compound  symmetry  case  experiment  method  remark  result
V3Rh3Co2  #71  at 8 GPa  -  DFT-PBEsol  -  volume per atom 12.0 Å³/atom
In8P2As4BiSb  I-42m  -  -  DFT-r2SCAN  -  volume per atom 29.7 Å³/atom
TaMoC2  #187  shear strain of +4.5% between the [0001] and [11-20] directions  -  DFT-HSE06  -  calculated VBM–CBM gap 0.00 eV
3R-LaCuO2  -  +3% (11-20) biaxial strain  -  DFT-r2SCAN  -  calculated direct band gap 2.803 eV
Cu2GaMnSe4  #39  -  -  AM05+SOC  not the ground state  net magnetic moment μ 0.52 μ_B/atom
Bi2O2ClBr  -  two-dimensional structure, biaxially strained in plane by +1%  -  DFT-r2SCAN  -  lowest Γ-point phonon frequency excluding acoustic modes (imaginary reported as negative) 48.59 1/cm
Ta3Co7FeAl  #156  -  -  HSEsol  -  calculated VBM–CBM gap 0.00 eV
Cd2SeTe  P3m1  -  -  RS-DDH  -  calculated direct band gap 1.088 eV
C14H10N4O4  P-1  at 1 GPa  C14H10N4O4 (P-1) at ambient pressure: volume = 10.53 Å³/atom (298 K, diffraction)  rVV10  -  volume per atom 9.5 Å³/atom
Rb2LiInH6  #225  -  -  DFT-HSE06  -  volume per atom 14.5 Å³/atom
Co2Ag3Al3  #123  at 7.5 GPa  -  DFT (LDA)  -  calculated VBM–CBM gap 0.00 eV
ordered Si0.5Sn0.5  #156  -2.25% (0001) biaxial strain  -  PET-MAD-S 1.6 (machine-learned potential)  -  volume per atom 26.5 Å³/atom
WCr2PtN  #123  -  -  DFT-r2SCAN  -  bulk modulus B 238 GPa
dry ice (CO2)  -  at 3 GPa  -  DD-RSH-CAM  -  calculated VBM–CBM gap 12.45 eV
NbSi3C2Ge2  #115  -  -  WC  -  volume per atom 14.5 Å³/atom
A7 P  -  under biaxial strain of -3% in the (0001) plane, other dimensions fixed  -  r2SCAN+D3(BJ)  -  electronic density of states near the Fermi level (within about 0.2 eV) 0.188 states/eV per atom; average Fermi velocity 7.427 10⁵ m/s; elastic strain energy 23.88 meV/atom; mean in-plane normal stress in the tension-positive convention -8.664 GPa
Mn6NiBi2  #189  -  -  DFT-HSE06  -  electronic density of states near the Fermi level (within about 0.2 eV) 0.168 states/eV per atom; maximum local spin moment 4.486 μ_B
TaMoW4  C2/m  -  -  DFT-r2SCAN  -  average of the 8 shortest interatomic distances from the Mo site 2.760 Å
SbGaS3  #160  -  -  PET-OMAD-S+D3(BJ) (machine-learned potential)  without LO-TO splitting  highest-frequency Γ mode without LO–TO splitting 335 1/cm
Zr3Ir2Cu  #65  uniaxially strained by -1.5% along [001]  -  DFT-r2SCAN  -  cell length a 4.606 Å; unit cell dimension b 13.88 Å; unit cell dimension c 3.300 Å; theoretical density 11.36 g/cc; ⟨dNN⟩ 2.827 Å; shortest Cu–neighbor distance in the first coordination shell 2.820 Å
Ba3SnS4  Pmm2  -  -  DFT-PBEsol  -  directionally averaged hole effective mass (harmonic mean) 0.459 mₑ; shear modulus (VRH average) 19.40 GPa; polycrystalline Young's modulus (Hill) 50.46 GPa; Poisson's ratio from the Hill-averaged bulk and shear moduli 0.300; longitudinal sound speed in the polycrystalline material 3.867 km/s
C3H6CrN2O6  #11  -2.25% (001) biaxial strain  -  r2SCAN+rVV10  doubtful  directionally averaged hole effective mass (harmonic mean) 4.535 mₑ
GeP  #166  -  GeP (C2/m): volume = 20.75 Å³/atom (90 K, diffraction)  DFT (LDA)  -  volume per atom 20.5 Å³/atom
Mg4PdAg2  R-3m  -  -  PET-OMat-S (machine-learned potential)  -  elastic stiffness coefficient c44 23.75 GPa; Poisson's ratio from the Hill-averaged bulk and shear moduli 0.320; longitudinal sound speed in the polycrystalline material 4.159 km/s; aggregate shear-wave velocity VS 2.141 km/s; Debye temperature from elastic constants 264.6 K